formula	space group	system	method	calculated direct gap Eg,dir [eV]	lab value
Ge1 N2 O1 Si1	P21	ε_biax = +3% in the (100) plane	PBEsol	3.120	-
SnSiSSe3	-	sheet, +2.4% biaxial strain in its plane	HSE06	1.346	-
antiferroelectric orthorhombic PbHfO3	-	uniaxially strained by -0.5% along [010]	HSE06@PBE	3.773	unstrained PbHfO3 (perovskite, Pbam): band gap 3.4 eV (optical measurement)
Ag1 Cl2 Na1	P4/mmm	-	BLYP	3.185	-